Computed values

We ran r2SCAN0 on perovskite EuMnO₃ and found that its calculated VBM–CBM gap is 3.1 eV.
In experiments on BiSBr (Pnma), a = 8.155, b = 4.064, c = 9.86 Å (powder X-ray diffraction, on the paper's own axes). When demicheleite-(Br) (BiSBr) in #62 is calculated with BLYP (remark: it relaxed far from the starting structure), the a-axis length is 8.884 angstrom, the cell parameter along the b axis is 4.215 angstrom and the lattice parameter c is 13.398 angstrom.
Measurements on NiS (P63/mmc) find an ordered moment of 1.7 μB (nickel arsenide structure, for Ni, low-temperature antiferromagnetic phase). When α-NiS is calculated with optB88-vdW, the spin magnetic moment of Ni is 0.00 μB.
We ran r2SCAN with spin-orbit coupling on Rb₂AgVS₄ in #70 (on the r2SCAN+rVV10 structure) and found that its calculated VBM–CBM gap is 1.6 eV.
When Tl-2212 (Tl₂Ba₂CaCu₂O₈) is calculated with r2SCAN+U, corrected for spin-orbit coupling, the ΔE_f is -1.8 eV/atom.
Experiment gives BiTaO4 (Pnna) a volume of 13.72 Å³/atom (diffraction). When orthorhombic BiTaO₄ is calculated with DFT-LDA, the mean atomic volume is 13 Å³ per atom.
We ran vdW-DF-cx on CoB in #62 and found that its spin magnetic moment of Co is 0.00 μB.
In the lab, BaSnO3 (Pm-3m) shows a static permittivity of 18 (perovskite, 298 K). When cubic perovskite BaSnO₃ is calculated with r2SCAN+D4, the static k value is 18.